Calculated properties

Crystal & Space group & Case & measured & Method & Remark & Highest Γ-point phonon frequency [1/cm] \\
\hline
rhombohedral LuBiAl2O6 & R32 & - & - & SevenNet-0 (machine-learned potential) & without LO-TO splitting & 730 \\
orthorhombic Ba2ScNbO6 & Pmm2 & - & - & PBEsol & without LO-TO splitting & 734 \\
zinc-blende GaN & - & - & highest zone-centre phonon = 552 cm⁻¹ & PBE & without LO-TO splitting & 517 \\
orthorhombic RbTaO3 & Amm2 & - & - & PBE & without LO-TO splitting & 538 \\
1T-PtSe2 & P-3m1 & - & - & optB88-vdW & doubtful: it relaxed to a cell whose proportions differ from the given one's by over 8%; without LO-TO splitting & 216 \\
hexagonal VB2 & - & -0.8% uniaxial deformation along [1-100] & - & PET-OMat-S (machine-learned potential) & without LO-TO splitting & 933 \\
TiSe2 & - & sheet & - & PET-MAD-S 1.6 (machine-learned potential) & without LO-TO splitting & 313 \\
LaYO3 & P-3m1 & +0.5% biaxial strain in the (10-10) plane & - & PBEsol & without LO-TO splitting & 541 \\
cubic Cs2LiInCl6 & Fm-3m & - & Cs2LiInCl6 (R-3m): highest zone-centre phonon = 321 cm⁻¹ (powder, Raman) & PBE & without LO-TO splitting & 260 \\
trigonal SnSiP2 & P3m1 & - & - & r2SCAN & without LO-TO splitting & 516 \\
tetragonal LuZnAlC2 & P-4m2 & - & - & PET-OMAD-S (machine-learned potential) & without LO-TO splitting & 639 \\
orthorhombic Cd3Hg3Zn2Se8 & Cmm2 & (001) biaxial strain, ε = +1.6% & - & Stillinger-Weber (force field) & without LO-TO splitting & 292 \\